First-principles data

Ba10HgPtV6O24 (P3), temperature: 300 / Boltzmann equation in r²SCAN+U / average κ_lat (r2SCAN+U, 300 K): 0.58 W/(m·K) / lowest directional κ_L at 300 K (r2SCAN+U, phonon BTE): 0.53 W/(m·K) / lattice thermal conductivity anisotropy κ_max/κ_min at 300 K (r2SCAN+U, BTE): 1.30 / average phonon linewidth-to-frequency ratio at 300 K from the Boltzmann transport equation with r2SCAN+U: 6.34 % / relative contribution of phonon coherences to the lattice thermal conductivity at 300 K (BTE, r2SCAN+U): 53.04 %
rhombohedral MgPdSn (R3̄m), (0001)-oriented surface, same facet, different termination / r2SCAN / work function φ: 3.52 eV
Ca4ZrN3 (P21/m) / r2SCAN / ρ_calc: 3.10 g/cm^3 / E_coh per atom: 4.69 eV/atom / density of states at the Fermi energy: 0.181 per eV per atom
RbBiO3 (Pm-3m), (210) surface / r2SCAN / work function φ: 5.64 eV
MgCo2O4 (Fd-3m), temperature: 300, grain: 1000 / r2SCAN / lattice thermal conductivity along the c axis at 300 K (BTE, r2SCAN): 64.30 W/(m·K)
orthorhombic CuPd₃O₄ (Pmna) / r²SCAN+rVV10 / V/N: 11.9 Å3/atom
rhombohedral CaSb₂Te₄ (R3̄m) / r²SCAN+rVV10 / V/N: 33.0 Å3/atom
monoclinic Cu₂CdGeSe₃S (Cm) / DD-r²SCANH with spin-orbit coupling / E_g^dir − E_g (DD-r2SCANH): 0.00 eV
trigonal K₃V₄O₁₀(BO₃) (P3) / HSEsol / V/N: 14.6 Å3/atom
cubic Ti₂VW (F4̄3m) / r2SCAN / formation energy per atom: 0.03 eV/atom
rhombohedral AsTeBr (R3m) / HSE06+D3 / static dielectric constant ε_0: 32.5
orthorhombic Ag₂WO₄ (silver tungsten oxide) (Pnnm), (0 1 1)-oriented surface / r2SCAN / E_surf: 0.36 J m⁻²
tetragonal La₂CuThO₆ (P4/mmm) / r2SCAN / shear modulus: 74 GPa / Young's modulus of elasticity: 192 GPa
K2Si2O5 (Pbcn) / HSE06 / V/N: 16.6 Å3/atom [experiment: K2Si2O5 (Cc): volume 15.15 Å³/atom (150 K, diffraction)]
Na2LiP7 (P-1) / r2SCAN / formation energy per atom: -0.39 eV/atom
Zr2B2N (P-6m2) / r2SCAN / formation energy per atom: -1.38 eV/atom